Simulation summary

We ran optB86b-vdW on Cs₄GeP₄Se₁₂ in Pca2₁ and found that its E_form is -0.58 eV atom⁻¹. In experiments on CuS (P63/mmc), the formation enthalpy is -53 kJ/mol (hexagonal). When hexagonal CuS is calculated with rev-vdW-DF2, the E_form is -0.24 eV atom⁻¹. In experiments on LiNiPO4 (Pnma), a = 10.032, b = 5.852, c = 4.678 Å (olivine, powder XRD, on the paper's own axes). When LiNiPO4 in Pnma is calculated with DFT (r2SCAN), the lattice parameter a is 10.007 angstrom, the lattice constant b is 5.843 angstrom and the lattice parameter c is 4.668 angstrom. When EuB₆ in Pm-3m is calculated with DFT (r2SCAN), the E_form is -0.55 eV atom⁻¹. Measurements on CrB (Cmcm) find a = 2.967, b = 7.853, c = 2.927 Å (polycrystal, X-ray diffraction, on the paper's own axes). We ran DFT (r2SCAN) on orthorhombic CrB and found that its lattice parameter a is 2.904 angstrom. We ran r2SCANh on USi3 in Pm-3m (remark: in its own antiferromagnetic order) and found that its net magnetization is 0.00 Bohr magnetons per atom. Experiment gives Hf3N4 (I-43d) a band gap of 1.8 eV (at an unstated temperature, by x-ray absorption and emission). When Th3P4-type Hf₃N₄ is calculated with HSE06, corrected for spin-orbit coupling, the calculated band-gap energy is 1.83 eV. Experiment gives TiN (Fm-3m) a volume of 9.49 Å³/atom (diffraction). When rock-salt TiN is calculated with hybrid DFT (HSE06), the mean atomic volume is 9.3 Å3/atom. In experiments on MoN (P63mc), a = 5.725, c = 5.608 Å (hexagonal, superstructure cell with doubled axes). We ran HSEsol on δ-MoN in P6₃mc and found that its lattice parameter a is 5.657 angstrom and its lattice parameter c is 5.576 angstrom. We ran HSE06+D3 on NbKO₃ in Pm-3m and found that its calculated band-gap energy is 2.91 eV. Experiment gives Ca2MgSi2O7 (P-421m) a = 7.835, c = 5.01 Å (akermanite, single crystal, X-ray diffraction). When Ca2MgSi2O7 in P-421m is calculated with vdW-DF3-opt2, the lattice parameter a is 7.828 angstrom and the lattice parameter c is 4.987 angstrom. Measurements on MnBr2 (P-3m1) find a formation enthalpy of -92 kcal/mol (298 K, from Mn(s) and liquid Br2, evaluated from literature data). When MnBr2 in P-3m1 is calculated with rev-vdW-DF2, the E_form is -0.78 eV atom⁻¹. Measurements on NbB (Cmcm) find a Debye temperature of 566 K (0 K). When CrB-type NbB in Cmcm is calculated with DFT-PBE, the speed of sound for longitudinal waves is 8.41 km/s, the shear sound velocity is 5.17 km/s and the Debye temperature is 751 K. We ran DFT (r2SCAN) on Li2BeF4 in R-3 and found that its cohesive energy is 4.83 eV atom⁻¹. Experiment gives LiIO3 (P63) a formation enthalpy of -120.31 kcal/mol (298 K). When α-LiIO₃ is calculated with B3LYP, the E_form is -0.91 eV atom⁻¹. When delta-PbCsI₃ in Pnma (r2SCAN+rVV10 optimized structure) is calculated with B3LYP, the calculated direct gap E_g^dir is 3.64 eV. When Be2C in Fm-3m is calculated with r2SCAN+rVV10, the C33 is 607 GPa, the C44 is 213 GPa and the C66 is 213 GPa. Experimentally, SbO2 (Pna21) has a formation enthalpy of -907.5 kJ/mol for Sb2O4, or -1.568 eV/atom (cervantite, 298.15 K). When SbO₂ in Pna2₁ is calculated with DFT (r2SCAN), the E_form is -1.49 eV atom⁻¹. As measured, LaAg (Pm-3m) has a bulk modulus of 48.9 GPa (270 K, from measured elastic constants). When CsCl-type LaAg in Pm-3m is calculated with DFT (LDA), the bulk modulus B is 65 GPa. Experimentally, TaBiO4 (phase not stated) has a static permittivity of 43.5 (ceramic, microwave frequency). We ran DFT-PBEsol on α-TaBiO₄ and found that its static dielectric constant ε_0 is 57.9. We ran r2SCANh on SnHf₂C MAX phase and found that its E_form is -0.85 eV atom⁻¹. When RhCeAs in Pnma is calculated with revTPSS, the C33 is 231 GPa, the C44 is 56.9 GPa and the C66 is 50.4 GPa. We ran rev-vdW-DF2 on Ni₃Ce₇ in P6₃mc and found that its lattice parameter a is 9.437 angstrom and its lattice parameter c is 5.930 angstrom. When CuGd₂O₄ in I4/mmm is calculated with HSEsol, the E_form is -2.81 eV atom⁻¹.